Computed values

- tetragonal GeSnO₄ in P-4m2, no. 115: DFT-PBEsol (remark: without LO-TO splitting) highest Γ-point phonon frequency 767 cm^-1
- trigonal Fe₂PdMn in P3m1, no. 156: DFT-PBEsol (remark: not the ground state; doubtful) magnetization M 0.49 μ_B/atom
- rhombohedral SnSiC₂ in R3m, no. 160: BLYP lowest q = 0 optical phonon frequency ν_opt (minus sign if imaginary) 173.4 cm^-1, average electronic part of the relative permittivity 8.449
- orthorhombic TaNbAs₂ in Imm2, no. 44: PET-OMat-S (machine-learned potential) lowest q = 0 optical phonon frequency ν_opt (minus sign if imaginary) 130.9 cm^-1
- hexagonal MoSSe in P-6m2, no. 187: PBE+D3(BJ) unit cell dimension a 3.209 Å, unit-cell parameter c 12.39 Å, ρ_calc 6.223 g/cm³, average nearest-neighbor distance ⟨dNN⟩ 2.463 Å, shortest bond length from Mo to its first coordination sphere 2.414 Å, longest Mo bond length in the first coordination shell 2.513 Å
- orthorhombic NaTlO in Pnma, no. 62, under 8 GPa: revPBE+D3(BJ) calculated E_gap 0.87 eV
- CuO in P42/mmc, -1.2% uniaxial strain along [001]: LAK density of states within about 0.2 eV of the Fermi energy 0.533 states/eV per atom, average vF 3.059 10⁵ m/s, E_strained − E_unstrained 1.378 meV per atom, stress along the uniaxial loading direction (positive for tension) -3.130 GPa
- Sn2SSe in Amm2, -2% biaxial strain in the (001) plane: rev-vdW-DF2 unit cell dimension a 4.110 Å, lattice parameter b 4.102 Å, unit-cell parameter c 11.70 Å, ρ_calc 5.865 g/cm³, average nearest-neighbor distance ⟨dNN⟩ 2.687 Å, shortest bond length from Sn to its first coordination sphere 2.622 Å
- CdCl2-type NiCl₂ in R-3m, no. 166, (0001)-plane biaxial strain: -1.5%: LDA+U magnetization M 0.67 μ_B/atom
- rhombohedral V₄Hf₂C₅ in R-3m, no. 166: AM05 (remark: doubtful: it includes the strain energy of another functional's geometry) enthalpy of formation -0.57 eV per atom
- half-Heusler HfNiSn: MS2 (remark: without LO-TO splitting) highest Γ-point phonon frequency 236 cm^-1
- Fe2Co3Ni in P3m1, +3% biaxial strain in the (11-20) plane, other dimensions held: EAM (force field) E_strained − E_unstrained 19.95 meV per atom, mean in-plane stress σ∥ (positive = tensile) 8.672 GPa
- rhombohedral BiFe₂AlO₆ in R3, no. 146: SCAN effective mass of electrons 1.83 m_0
- beta-Sb₂Te₃: PBE+D3(BJ) cell volume per atom 30.8 A^3/atom [experimental value: Sb2Te3 (R-3m): volume 31.97 Å³/atom (302 K, diffraction)]
- orthorhombic Ga₃AlP₄ in Pmm2, no. 25: DFT-PBE (remark: doubtful) effective mass of electrons 0.19 m_0
- rhombohedral In₂TeSe in R3m, no. 160: DFT-HSE06 calculated E_gap 0.66 eV
- vacancy-ordered double perovskite Rb₂SnBr₆, (001)-plane biaxial strain: -2.25%: DFT-r2SCAN calculated E_gap 1.51 eV
- trigonal Mo₃ReS₅Se₃ in P3m1, no. 156, uniaxial [11-20] strain of +2.4%: GFN1-xTB (tight binding) (remark: doubtful: it relaxed to a cell whose proportions differ from the given one's by over 8%) calculated E_gap 0.00 eV
- monoclinic YAl₃N₄ in Pm, no. 6: GLLB-SC calculated E_gap 4.01 eV
- hexagonal ZnS: mBJ hole conductivity effective mass (directional harmonic mean) 0.661 m_0 [experimental value: hole mass 0.49 m_e (in the basal plane, top)]
- trigonal NbMo₃Se₄Te₄ in P3m1, no. 156: PBE+D3(BJ) ρ_calc 7.574 g/cm³, average nearest-neighbor distance ⟨dNN⟩ 2.622 Å, unit cell dimension a 3.413 Å, unit-cell parameter c 26.23 Å, mean distance between the niobium site and the 6 closest atoms 2.670 Å
- orthorhombic Pb₂SnSeTe₂ in Imm2, no. 44, (010)-plane biaxial strain: +1.6%: DFT-r2SCAN unit cell dimension a 4.563 Å, lattice parameter b 6.355 Å, unit-cell parameter c 13.82 Å, ρ_calc 7.185 g/cm³, average nearest-neighbor distance ⟨dNN⟩ 3.065 Å, shortest bond length from Sn to its first coordination sphere 3.077 Å
- trigonal B₂NP in P3m1, no. 156: DFT-PBE cell volume per atom 8.9 A^3/atom
- tetragonal ZrSiO₄ in I4₁md, no. 109: DFT-PBEsol ρ_calc 4.928 g/cm³, average nearest-neighbor distance ⟨dNN⟩ 1.806 Å, unit cell dimension a 6.396 Å, unit-cell parameter c 6.040 Å, mean distance between the zirconium site and the 6 closest atoms 2.074 Å [experimental value: ZrSiO4 (zircon, I41/amd): density 4.7 g/cm³ (mineral)]
- tetragonal GaNbO₄ in I-4m2, no. 119: MACE-MPA-0 (machine-learned potential) bulk modulus B0 165 GPa
- Ti2N2O in Cmc21: DFT-PBEsol (remark: doubtful) hole conductivity effective mass (directional harmonic mean) 1.782 m_0
- Cu2ScGaO4 in P-3m1: DFT-PBE second-order elastic constant C33 395.4 GPa, second-order elastic constant C44 24.10 GPa, Hill-averaged Poisson ratio 0.342, longitudinal sound speed in the polycrystalline material 6.274 km/s, polycrystalline shear wave velocity 3.072 km/s, Debye temperature ΘD from the average sound velocity 445.0 K
- hexagonal Li₂AuNbO₄ in P-6m2, no. 187: DFT-PBE density of states within about 0.2 eV of the Fermi energy 0.223 states/eV per atom
- tetragonal RbFe₂Bi₂ in I4/mmm, no. 139, (001)-layered antiferromagnetic order: DFT-PBEsol unit cell dimension a 3.558 Å, unit-cell parameter c 19.27 Å, ρ_calc 8.373 g/cm³, average nearest-neighbor distance ⟨dNN⟩ 2.800 Å
- rhombohedral Al₅PAs₂Sb₂ in R3m, no. 160: DFT-PBEsol cell volume per atom 24.8 A^3/atom
- orthorhombic K₃LiGe₄ in Pnma, no. 62: DFT-PBEsol effective mass of electrons 0.38 m_0
- monoclinic CuZr in Cm, no. 8, under biaxial strain of +3% in the (010) plane, other dimensions fixed: DFT-PBEsol average nearest-neighbor distance ⟨dNN⟩ 2.643 Å, shortest bond length from Zr to its first coordination sphere 2.719 Å, longest Zr bond length in the first coordination shell 3.354 Å